Within SevenNet-l3i5 (machine-learned potential), InAu5 (P2/m) is found to have a compression modulus of 109 GPa.

Within r²SCAN, PtY2 (Pnma) is found to have a DOS within ~0.4 eV of EF of 0.896 states/eV per atom.

Within HSE06, Ga2MgSiAs4 (Aem2) is found to have an energy relative to the I-42m ordering of 25.69 meV atom⁻¹.

Within GGA-PBEsol, LiCd2InSe4 (I-42m) (-3% biaxial strain in the (001) plane) is found to have a cell volume per atom of 26.5 Å3/atom.

C16H28AgN2O2 (C2/c) was studied in MS-PBEl (remark: doubtful: it includes the strain energy of another functional's geometry), where its E_form equals -0.15 eV per atom.

Ga3In2P4As (Cm) was studied in HSE06, where its unit-cell parameter a equals 13.29 Å, its b lattice parameter equals 3.998 Å, its c lattice constant equals 9.844 Å, its mass density equals 4.641 g/cc, its average nearest-neighbor distance ⟨dNN⟩ equals 2.416 Å and its β (conventional cell) equals 119.3 degrees.

Sn4CuAgNi2 (P-3m1) was studied in HSE06 (remark: without LO-TO splitting), where its maximum zone-center phonon frequency (no LO-TO splitting) equals 219 cm-1.

Sn2BAs (Cmcm) was studied in HSE06, where its calculated band gap equals 0.00 eV.

Within MACE-MPA-0 (machine-learned potential), FeCaOTe (Cmcm) is found to have a G_VRH of 24.87 GPa, a VRH Young's modulus of 64.91 GPa, a maximum zone-centre vibrational frequency of the computational cell of 421.0 cm-1, a Poisson's ratio (Hill) of 0.305, a speed of sound (longitudinal, polycrystalline) of 4.330 km/s and a polycrystalline transverse sound velocity of 2.293 km/s.

Within HSE06+BSE, Li2K2SeTe (P4mm) is found to have a real part of the complex refractive index at 589 nm with excitonic effects of 2.449.

Within PBEsol+DMFT, PdNi3Co4 (P-6m2) is found to have a calculated band gap of 0.00 eV.

Within vdW-DF2, Ir9CrSc2 (P4/mmm) (remark: doubtful: it includes the strain energy of another functional's geometry) is found to have an E_form of -0.45 eV per atom.

Within HSEsol, SnNiLa2O6 (P4/mmm) is found to have a net magnetization of 0.20 μB per atom.

YGe2 (P6/mmm) was studied in optPBE-vdW, where its E_form equals -0.49 eV per atom.

When C2H2Cl4 (P21/c) is measured, the volume is 18.25 Å³/atom (150 K, diffraction). Within r2SCAN+D3(BJ), C2H2Cl4 (P21/c) is found to have a cell volume per atom of 17.3 Å3/atom.

Within r²SCAN, Mo13Nb2Ta (P4/mmm) is found to have a unit-cell parameter a of 6.349 Å, a c lattice constant of 6.348 Å, a mass density of 10.47 g/cc and an average nearest-neighbor distance ⟨dNN⟩ of 2.741 Å.